full-Heusler ZrCo$_2$Ga, under biaxial strain of +2% in the (001) plane
functional: PBEsol+DMFT
max. long-lived d moment (PM state): 0.399 μ_B
largest unscreened (instantaneous) d-shell local moment: 1.448 μ_B
quasiparticle mass renormalization: 1.782

Zr$_3$Ga$_5$ (space group Pmmm)
functional: SevenNet-l3i5 (machine-learned potential)
remark: doubtful: it relaxed to a cell whose proportions differ from the given one's by over 8%
ΔH$_f$: -0.54 eV/atom

LiO2Br (space group Cmcm)
functional: DD-RSH-CAM
calculated VBM–CBM gap: 4.72 eV

CoMnNbSi2 (space group #119)
functional: r2SCAN meta-GGA
remark: not the ground state; doubtful
modulus of rigidity (Hill average): 77.73 GPa
Hill Young's modulus E$_H$: 202.9 GPa
C11: 245.0 GPa
C12: 151.7 GPa
C13: 122.9 GPa
C33: 275.4 GPa

tetragonal dimolybdenum boride (space group I4/mcm), under biaxial strain of -1.5% in the (100) plane
functional: mBEEF
calculated VBM–CBM gap: 0.00 eV
observed: unstrained Mo2B (I4/mcm): band gap 0 eV (a metal, no gap)

RbCaSbBr$_6$ (space group P312)
functional: HSE06 hybrid DFT
calculated VBM–CBM gap: 3.89 eV

C$_4$H$_6$N$_2$O$_2$Ge (space group Pmmn)
functional: r2SCAN meta-GGA
remark: doubtful: it includes the strain energy of another functional's geometry
ΔH$_f$: -0.37 eV/atom

NbCr$_5$ (space group Cmmm)
functional: DFT (PBEsol)
theoretical density: 7.978 g/cm3
average nearest-neighbour interatomic distance: 2.433 Å
a-axis length: 4.123 Å
cell parameter along the b axis: 12.27 Å
unit-cell parameter c: 2.904 Å
average of the 8 shortest interatomic distances from the Nb site: 2.555 Å

SnSb$_3$ (space group R$\bar{3}$m), -1% uniaxial deformation along [11$\bar{2}$0]
functional: r2SCAN meta-GGA
mean lateral strain ε$_{lat}$: 0.399 %

NbCo (space group Pnma)
functional: OFR2
density of states within about 0.4 eV of the Fermi energy: 1.049 states/eV per atom

Zr$_2$Ga$_3$ (space group Cmcm)
functional: HSE06 hybrid DFT
bulk modulus K: 118 GPa

C$_{18}$H$_{12}$N$_4$ (space group P$\bar{1}$), pressure: 2 GPa
functional: r2SCAN+D3(BJ)
a-axis length: 6.263 Å
cell parameter along the b axis: 7.120 Å
unit-cell parameter c: 7.661 Å
theoretical density: 1.493 g/cm3
average nearest-neighbour interatomic distance: 1.139 Å
smallest first-neighbour distance of carbon: 1.079 Å
observed: C18H12N4 (P-1): a = 6.389, b = 7.608, c = 8.311 Å (single crystal, 295 K, single-crystal X-ray diffraction, on the paper's own axes)